Computed values

ordered AlP0.75Sb0.25 [R3m] by PET-OMAD-S (machine-learned potential) -> volume per atom 22 A^3/atom
CdBrI [P3m1] by PBE+D3 -> volume per atom 33 A^3/atom
Ca2CuO2Cl2 (calcium copper oxychloride) [I4/mmm], (1 0 0)-oriented surface, thickness t = 9.6 Å by PBEsol -> N(E) within ~0.2 eV of EF 0.194 states/eV per atom
lonsdaleite (carbon) [P63/mmc], (10-10)-oriented surface, slab thickness 10.8 Å, H-passivated by PBEsol -> theoretical smallest direct gap 2.061 eV [experiment: bulk C (diamond, Fd-3m): smallest direct gap = 7.35 eV]
Zr2CN [R-3m], P replacing N (PN), on 1 of 7 sublattice sites by PBEsol -> N(E) within ~0.4 eV of EF 0.261 states/eV per atom
ordered Cd0.2Zn0.8Se [R3m] by vdW-DF-cx (remark: doubtful: it includes the strain energy of another functional's geometry) -> formation energy from the elements -0.6 eV atom⁻¹
LaB6 [Pm-3m], Hf substituting for La, 1 in 4 by PBEsol -> energy of substitution 4.1 eV
Sn3Ge5 [P-43m] by LDA -> N(E) within ~0.4 eV of EF 0.053 states/eV per atom, enthalpy of mixing ΔH_mix with respect to pure Fd-3m germanium and Fd-3m tin 52.59 meV per atom
AlGa3O6 [R3] by PBE+D3(BJ) -> theoretical VBM–CBM gap 3.0 eV [experiment: Al0.5Ga1.5O3 (alloy, monoclinic beta, C2/m): band gap = 5.15 eV (film, XPS energy loss onset)]
SnSe2 (tin(IV) selenide), neutral Se on the Sn site (SeSn) in a sheet, 36-atom supercell by HSE06 -> electron affinity χ 5.1 eV
ZrSnSSe3 [Cm], 2D sheet, thickness of 2 layers by r²SCAN (remark: doubtful) -> E_vac − E_VBM 6.3 eV
Sc3CoC4 [Immm], (1 0 0)-oriented surface, thickness t = 3.4 Å by LDA -> N(E) within ~0.2 eV of EF 0.934 states/eV per atom
NbWAl6 [P4/mmm] by PET-OMAD-S (machine-learned potential) -> formation energy from the elements -0.3 eV atom⁻¹
TiSiO4 (titanium orthosilicate) [P-6m2], neutral Si monovacancy (VSi), 36-atom supercell by PBE -> mean radial displacement of the defect's first coordination shell (positive outward) -0.047 angstrom, maximum displacement of a host atom from its unrelaxed position 0.094 angstrom
antifluorite potassium telluride by r²SCAN -> formation energy from the elements -1.2 eV atom⁻¹
InAlS3 [R32] by PBEsol -> conduction-band effective mass 0.14 m₀